Computed values

Within PBEsol, tetragonal calcium ruthenium germanide CaRu₄Ge₆ (I4̄2m) is found to have a lowest optical phonon at the zone centre (negative if imaginary) of 83.09 cm⁻¹.

The (110) surface of Y2Sc3 (I4/mmm) (7.1 Å film) was studied in PBEsol, where its surface energy equals 1.15 J/m².

Neutral Si_{Sn} in monoclinic tin silicide SnSi₄ (Cm) (30-atom cell, Sn-rich) was studied in LDA (remark: doubtful: it includes the strain energy of another functional's geometry), where its formation energy equals -0.23 eV.

Experimentally, Cd2ZnSe3 (alloy, P63mc) has a band gap of 1.99 eV (295 K, photoluminescence). trigonal cadmium zinc selenide Cd₂ZnSe₃ (P31m) was studied in DSH, where its calculated widest gap near the Fermi level equals 2.259 eV and its calculated gap between filled and empty levels equals 2.259 eV.

Within PET-OMat-S (machine-learned potential), neutral V_{N} (next to 3 Mg, 1 Ti and 2 Zr) in monoclinic magnesium zirconium titanium nitride Mg₂ZrTiN₄ (P2/m) (48-atom cell, from the pure elements) is found to have a formation energy of 2.90 eV.

Within r2SCAN+SOC, neutral V_{N} in hexagonal tungsten nitride W₂N (P6₃/mmc) (24-atom cell, W-rich) (remark: doubtful: it includes the strain energy of another functional's geometry) is found to have a formation energy of 2.63 eV.

hexagonal calcium palladium indium germanide Ca₃Pd₂In₃Ge (P6̄2m) was studied in PBEsol, where its shear modulus (Hill average) equals 30.91 GPa, its Young's modulus (Hill average) equals 79.45 GPa, its elastic constant C11 equals 107.1 GPa, its elastic constant C12 equals 47.32 GPa, its elastic constant C13 equals 42.45 GPa and its elastic constant C33 equals 82.44 GPa.

Within MACE-MPA-0 (machine-learned potential), tetragonal La₄Fe₂AlGaC₂ (I4/mmm) (remark: doubtful: the cell and its end members may not have kept one structure) is found to have an energy of mixing from La2FeGaC and La2FeAlC in the P4/mmm structure of 0.977 meV/atom.

A two-dimensional structure of titanium tin sulfide TiSn₂S₆ was studied in LDA, where its ionization energy equals 6.87 eV.

Within MS2, Al_{In} in orthorhombic Sr-Mg-In compound SrMg₅In₂ (Immm) (1 in 6) (remark: doubtful: it includes the strain energy of another functional's geometry) is found to have a substitution energy of 0.37 eV.

Within HSE06, Cl substituting for S (site 1 of 2) in HgZnS2 (Pna21) (1 in 16) (remark: doubtful: it includes the strain energy of another functional's geometry) is found to have a substitution energy of 0.76 eV.

the tetragonal Ti-Pt-Al compound TiPt₂Al (110) surface (P4/mmm) (8.0 Å film) was studied in MS-B86bl (remark: doubtful: it includes the strain energy of another functional's geometry), where its surface energy equals 1.83 J/m².

Within BEEF-vdW, tetragonal Fe-Rh-Ga compound FeRh₅Ga₄ (P4/mmm) is found to have a magnetic moment of 0.40 μB per atom.

The (010) surface of Cu2CdSiS3Se (Cm) (3.9 Å film) was studied in HSE06, where its surface energy equals 0.43 J/m².

Within EAM (force field), the orthorhombic Fe-Ni compound Fe₃Ni₄ (110) surface (Immm) (10.1 Å film) is found to have a surface energy of 1.69 J/m².

monoclinic Zr-Co-Al-Ga compound Zr₄Co₄AlGa (C2/m) was studied in PET-OMat-S (machine-learned potential), where its bulk modulus equals 141 GPa.

Within HSE06, Cd substituting for Al (site 2 of 2) in Sc3Ga3Al2N8 (Cmm2) (1 in 4) is found to have a calculated widest gap near the Fermi level of 2.224 eV, a calculated gap between filled and empty levels of 0.000 eV, a net spin moment of the cell of 1 μB and a largest spin moment on one atom of 0.192 μB.

Within SOGGA, the (010) surface of CsThS2F (P21/m) (10.4 Å film) is found to have an ionization energy of 4.36 eV.

orthorhombic Cr-Fe-Co compound CrFe₃Co₄ (Fmm2) was studied in EV93 (remark: doubtful), where its magnetic moment equals 1.05 μB per atom.

the orthorhombic Ca₂MgPAs (100) surface (Cmc2₁) (8.4 Å film) was studied in PBEsol, where its surface energy equals 1.07 J/m².

As_{Se} in monoclinic thallium gold selenide TlAuSe (C2/m) (1 in 12) was studied in r2SCAN, where its lattice constant a equals 10.67 Å, its lattice constant b equals 6.785 Å, its lattice constant c equals 5.523 Å, its mean distance from the doped site to its 2 nearest neighbours equals 2.422 Å and its change in volume per atom equals -0.385 %.

rhombohedral vanadium cobalt silicide VCo₂Si₃ (R3m) was studied in r2SCAN-L, where its density of states within about 0.2 eV of the Fermi level equals 0.445 states/eV per atom.

Within MACE-MPA-0 (machine-learned potential), tetragonal Nb-Rh-In compound NbRh₃In₂ (P4/mmm) is found to have a volume of 16.7 Å³ per atom.

Within rev-vdW-DF2, Hf_{Zr} (site 1 of 2) in tetragonal zirconium titanium nitride Zr₃TiN₄ (I4/mmm) (8.33% Hf) is found to have a density of states within about 0.4 eV of the Fermi level of 0.397 states/eV per atom.